DFT results

| formula | space group | system | experiment | functional | remark | top optical phonon [cm⁻¹] |
|---|---|---|---|---|---|---|
| trigonal O$_2$Sn | P3$_2$21, #154 | lattice fixed to that of TiO$_2$ | unstrained O2Sn (P42/mnm): highest zone-centre phonon = 781 cm⁻¹ (Raman) | rigid-ion Morse (force field) | without LO-TO splitting | 869 |